DFT results

chalcopyrite GaCuSe2, at 3 GPa | DFT-PBE (remark: without LO-TO splitting) | top optical phonon 247 cm⁻¹ [experiment: GaCuSe2 (I-42d) at ambient pressure: highest zone-centre phonon = 257 cm⁻¹ (polarised infrared reflectivity)]
B2 NiSi | PW91 (remark: without LO-TO splitting) | top optical phonon 203 cm⁻¹ [experiment: NiSi (Pnma): highest zone-centre phonon = 398 cm⁻¹ (film, Raman scattering at room temperature)]
rhombohedral cadmium zinc tin oxide CdZnSn2O6 (R3) | DFT-PBEsol (remark: without LO-TO splitting) | top optical phonon 601 cm⁻¹
rhombohedral FeBiO3 (R3c), at 5 GPa | SevenNet-l3i5 (machine-learned potential) (remark: without LO-TO splitting) | top optical phonon 508 cm⁻¹ [experiment: FeBiO3 (rhombohedral R3c) at ambient pressure: highest zone-centre phonon = 525 cm⁻¹ (bulk sample, E mode, Raman spectroscopy)]
trigonal ScGe2SbSe5 (P3m1) | DFT (LDA) (remark: without LO-TO splitting) | top optical phonon 271 cm⁻¹
GeSc2Te4, 2D form | MACE-MPA-0 (machine-learned potential) (remark: without LO-TO splitting) | top optical phonon 225 cm⁻¹
anatase TiO2 (I41/amd), +0.5% uniaxial strain along [110] | DFT-PBE (remark: without LO-TO splitting) | top optical phonon 601 cm⁻¹ [experiment: unstrained TiO2 (anatase, I41/amd): highest zone-centre phonon = 639 cm⁻¹ (powder, Raman)]
Ni2GeSi (Pmn21) | PET-OMat-S (machine-learned potential) (remark: without LO-TO splitting) | top optical phonon 383 cm⁻¹
trigonal ordered PbS0.5Se0.5 (P3m1) | PET-OMAD-S (machine-learned potential) (remark: without LO-TO splitting) | top optical phonon 160 cm⁻¹
Na2CO3 (C2/m) | DFT-r2SCAN (remark: without LO-TO splitting) | top optical phonon 1458 cm⁻¹ [experiment: Na2CO3 (C2/m): highest zone-centre phonon = 1425 cm⁻¹ (film, 80 K, infrared absorption)]
tetragonal rubidium platinum chloride Rb2PtCl4 (P4/mmm), on the lattice of Cs2PtCl4 | DFT-PBEsol (remark: without LO-TO splitting) | top optical phonon 329 cm⁻¹
tetragonal lithium zinc cadmium phosphide Li2ZnCdP2 (P-4m2) | DFT-PBE (remark: without LO-TO splitting) | top optical phonon 364 cm⁻¹
orthorhombic In3Sn intermetallic (Cmmm), +1.5% biaxial strain in the (010) plane, other dimensions held | DFT-PBE (remark: without LO-TO splitting) | top optical phonon 99 cm⁻¹
orthorhombic Pb2Cs2Br3I3 (Pmmm) | DFT-PBE (remark: without LO-TO splitting) | top optical phonon 108 cm⁻¹
Mo9PtNiCu (P4mm) | MACE-MPA-0 (machine-learned potential) (remark: without LO-TO splitting) | top optical phonon 218 cm⁻¹
ordered InTe0.5Se0.5, 2D form, +2.25% biaxial strain in its plane | r²SCAN+SOC (remark: without LO-TO splitting) | top optical phonon 204 cm⁻¹
Cd4S3Se (P3m1), -1% biaxial strain in the (0001) plane | DFT-PBE (remark: without LO-TO splitting) | top optical phonon 282 cm⁻¹
TaNbN2 (P4/mmm) | PET-OMAD-S (machine-learned potential) (remark: without LO-TO splitting) | top optical phonon 519 cm⁻¹
NbSiC2 (P63mc) | DFT-r2SCAN (remark: without LO-TO splitting) | top optical phonon 714 cm⁻¹
Na3As-type Na3Sb | SevenNet-l3i5 (machine-learned potential) (remark: without LO-TO splitting) | top optical phonon 181 cm⁻¹
rhombohedral AlGaAsSb (R3m), +2.25% shear strain between [0001] and [1-100] | PET-OMat-S+D3(BJ) (machine-learned potential) (remark: without LO-TO splitting) | top optical phonon 362 cm⁻¹
CaCrO4 (I41/amd), +1.5% biaxial strain in the (001) plane | DFT-PBE (remark: without LO-TO splitting) | top optical phonon 908 cm⁻¹
orthorhombic GeSi5 (Imm2) | GFN1-xTB (tight binding) (remark: without LO-TO splitting) | top optical phonon 440 cm⁻¹
AsGa2AlSb4 (P-4m2) | PET-OMAD-S (machine-learned potential) (remark: without LO-TO splitting) | top optical phonon 322 cm⁻¹